First-principles data

## NaBiS2 in R-3m
PET-OMAD-S (machine-learned potential) results
remark: without LO-TO splitting
highest phonon wavenumber at q = 0 (without LO–TO splitting): 258 cm⁻¹

## ordered Sn₀.₅Ge₀.₅O₂ in Cmmm, No. 65, uniaxial strain ∥ [010]: +1.5%, transverse dimensions constant
DFT (PBE) results
remark: without LO-TO splitting
highest phonon wavenumber at q = 0 (without LO–TO splitting): 727 cm⁻¹

## ordered MgS₀.₅Se₀.₅ in R3̄m, No. 166
MACE-MPA-0 (machine-learned potential) results
remark: without LO-TO splitting
highest phonon wavenumber at q = 0 (without LO–TO splitting): 324 cm⁻¹

## Co₄MgGe in P6̄m2, No. 187
SevenNet-l3i5 (machine-learned potential) results
remark: without LO-TO splitting
highest phonon wavenumber at q = 0 (without LO–TO splitting): 367 cm⁻¹

## nickel oxide, nanosheet
DFT (PBE) results
remark: without LO-TO splitting
highest phonon wavenumber at q = 0 (without LO–TO splitting): 451 cm⁻¹

## PbSiS₄ in P4̄m2, No. 115
DFT (LDA) results
remark: without LO-TO splitting
highest phonon wavenumber at q = 0 (without LO–TO splitting): 552 cm⁻¹

## InAl3O6 in R3
MACE-MPA-0 (machine-learned potential) results
remark: without LO-TO splitting
highest phonon wavenumber at q = 0 (without LO–TO splitting): 692 cm⁻¹

## Sn₂Ge₃Si₇ in P3m1, No. 156
SevenNet-0 (machine-learned potential) results
remark: without LO-TO splitting
highest phonon wavenumber at q = 0 (without LO–TO splitting): 419 cm⁻¹

## Li₂HgPb in P6₃/mmc, No. 194
PET-OMat-S (machine-learned potential) results
remark: without LO-TO splitting
highest phonon wavenumber at q = 0 (without LO–TO splitting): 312 cm⁻¹

## ordered Na₀.₅Li₀.₅Te in P6₃/mmc, No. 194
PET-OMat-S (machine-learned potential) results
remark: without LO-TO splitting
highest phonon wavenumber at q = 0 (without LO–TO splitting): 183 cm⁻¹

## Bi₂GaInSe₆ in P6̄m2, No. 187
MACE-MPA-0 (machine-learned potential) results
remark: without LO-TO splitting
highest phonon wavenumber at q = 0 (without LO–TO splitting): 205 cm⁻¹

## Fe₆CoPd in Amm2, No. 38
EAM (force field) results
remark: without LO-TO splitting
highest phonon wavenumber at q = 0 (without LO–TO splitting): 313 cm⁻¹

## Fe8CoNi3 in P-3m1
EAM (force field) results
remark: without LO-TO splitting
highest phonon wavenumber at q = 0 (without LO–TO splitting): 282 cm⁻¹

## Sc₂TiBiO₆ in R3, No. 146
SevenNet-0 (machine-learned potential) results
remark: without LO-TO splitting
highest phonon wavenumber at q = 0 (without LO–TO splitting): 550 cm⁻¹

## B₃N₂P in Imm2, No. 44, +4.5% [001]/[100] shear strain
MACE-MPA-0 (machine-learned potential) results
remark: without LO-TO splitting
highest phonon wavenumber at q = 0 (without LO–TO splitting): 692 cm⁻¹

## orthorhombic perovskite barium titanate, biaxially strained by +0.75% in the (010) plane
DFT (PBEsol) results
remark: without LO-TO splitting
highest phonon wavenumber at q = 0 (without LO–TO splitting): 520 cm⁻¹
experiment: unstrained BaTiO3 (Amm2): highest zone-centre phonon = 532 cm⁻¹ (Raman scattering)

## Ga₂GeSiO₇ in Cm, No. 8
SevenNet-0+D3(BJ) (machine-learned potential) results
remark: without LO-TO splitting
highest phonon wavenumber at q = 0 (without LO–TO splitting): 1015 cm⁻¹

## zincblende zinc selenide, biaxially strained by +1.5% in the (001) plane
Stillinger-Weber (force field) results
remark: without LO-TO splitting
highest phonon wavenumber at q = 0 (without LO–TO splitting): 336 cm⁻¹
experiment: unstrained ZnSe (zinc blende, F-43m): highest zone-centre phonon = 205 cm⁻¹ (powder, 300 K, Raman scattering)

## ordered CuS₀.₅Se₀.₅ in P3m1, No. 156
MACE-MPA-0 (machine-learned potential) results
remark: without LO-TO splitting
highest phonon wavenumber at q = 0 (without LO–TO splitting): 313 cm⁻¹

## Cd₂ZnCl₆, nanosheet, +3.6% equibiaxial in-plane strain
WC results
remark: without LO-TO splitting
highest phonon wavenumber at q = 0 (without LO–TO splitting): 244 cm⁻¹

## Bi₂Se₂Te, nanosheet, -0.8% equibiaxial in-plane strain
DFT (LDA) results
remark: without LO-TO splitting
highest phonon wavenumber at q = 0 (without LO–TO splitting): 178 cm⁻¹

## MgCdHgS₃ in P3m1, No. 156
DFT (LDA) results
remark: without LO-TO splitting
highest phonon wavenumber at q = 0 (without LO–TO splitting): 360 cm⁻¹

## LiHgP in F4̄3m, No. 216, biaxially strained by +1% in the (111) plane
PET-MAD-S 1.6+D3(BJ) (machine-learned potential) results
remark: without LO-TO splitting
highest phonon wavenumber at q = 0 (without LO–TO splitting): 267 cm⁻¹

## Zn₈SnSiGe₂ in I4/mmm, No. 139
PET-OMat-S (machine-learned potential) results
remark: without LO-TO splitting
highest phonon wavenumber at q = 0 (without LO–TO splitting): 276 cm⁻¹

## cubic cesium lead bromide, biaxially strained by +1.5% in the (111) plane
PET-OMat-S (machine-learned potential) results
remark: without LO-TO splitting
highest phonon wavenumber at q = 0 (without LO–TO splitting): 70 cm⁻¹

## W₃Ta in P2/m, No. 10
PET-OMAD-S (machine-learned potential) results
remark: without LO-TO splitting
highest phonon wavenumber at q = 0 (without LO–TO splitting): 206 cm⁻¹

## MgCdSn₂O₆ in Pmn2₁, No. 31
MACE-MPA-0 (machine-learned potential) results
remark: without LO-TO splitting
highest phonon wavenumber at q = 0 (without LO–TO splitting): 694 cm⁻¹

## AlW₇ in Cmmm, No. 65
DFT (PBEsol) results
remark: without LO-TO splitting
highest phonon wavenumber at q = 0 (without LO–TO splitting): 352 cm⁻¹

## GeZr₃O₈ in C222, No. 21
DFT (PBE) results
remark: without LO-TO splitting
highest phonon wavenumber at q = 0 (without LO–TO splitting): 785 cm⁻¹

## SnTe, sheet
DFT (LDA) results
remark: without LO-TO splitting
highest phonon wavenumber at q = 0 (without LO–TO splitting): 157 cm⁻¹

## YPbPI2 in P-6m2, at 6 GPa
PET-OMAD-S+D3(BJ) (machine-learned potential) results
remark: without LO-TO splitting
highest phonon wavenumber at q = 0 (without LO–TO splitting): 446 cm⁻¹

## tungsten ditelluride, nanosheet
MACE-MPA-0 (machine-learned potential) results
remark: without LO-TO splitting
highest phonon wavenumber at q = 0 (without LO–TO splitting): 234 cm⁻¹